First-principles data

DFT-r2SCAN run on Sc4O3S3 (P2/m), under an applied pressure of 16 GPa (remark: doubtful: the cell's symmetry or starting geometry may have kept it from a lower structure) finished: average volume per atom = 13.6 Å³/atom
MACE-MPA-0 (machine-learned potential) run on Fe3Mn (P2/m) finished: average volume per atom = 11.4 Å³/atom
DFT-PBE run on Pb2ZrTiO6 (Imm2) finished: average volume per atom = 13.9 Å³/atom
PET-MAD-S 1.6 (machine-learned potential) run on TiNb3N4 (P-6m2), (0001)-plane biaxial strain: -1% finished: average volume per atom = 10.5 Å³/atom
DFT-r2SCAN run on rock-salt tungsten mononitride finished: average volume per atom = 10.2 Å³/atom [lab value: WN (P-6m2): volume = 10.23 Å³/atom (diffraction)]
DFT-PBEsol run on NbVO4 (Pc), (001)-plane biaxial strain: -1.6% finished: average volume per atom = 10.6 Å³/atom
PBEsol+U run on EuSr (Cmmm) finished: average volume per atom = 47.8 Å³/atom
DFT-r2SCAN run on zinc-blende GaN (F-43m), +1% biaxial strain in the (110) plane finished: average volume per atom = 11.5 Å³/atom [lab value: unstrained GaN (P63mc): volume = 11.52 Å³/atom (diffraction)]
PET-OMat-S (machine-learned potential) run on Ga2AsSb (P-4m2) finished: average volume per atom = 26.8 Å³/atom
DFT-PBEsol run on VS (vanadium(II) sulfide) (P-6m2) finished: average volume per atom = 12.9 Å³/atom [lab value: VS (P63/mmc): volume = 14.21 Å³/atom (diffraction)]
SevenNet-l3i5 (machine-learned potential) run on ZrHfCN (P2/m), P2/m atomic arrangement with 25% mixed pairs finished: average volume per atom = 12.4 Å³/atom
DFT-PBEsol run on Ba2In2O5 (Ima2) finished: average volume per atom = 16.9 Å³/atom [lab value: volume = 16.97 Å³/atom (diffraction)]
PBEsol+SOC run on BeAu (Pm-3m) finished: average volume per atom = 12.5 Å³/atom [lab value: BeAu (P213): volume = 12.71 Å³/atom (diffraction)]
DFT-PBEsol run on Ga6InAs2Sb5 (R3m) finished: average volume per atom = 27.7 Å³/atom
DFT (LDA) run on SnO (Cmc21) (remark: doubtful: it relaxed to a cell whose proportions differ from the given one's by over 8%) finished: average volume per atom = 16.2 Å³/atom [lab value: volume = 19.88 Å³/atom (diffraction)]
DFT-PBEsol run on CuInO3 (R3m) finished: average volume per atom = 11.3 Å³/atom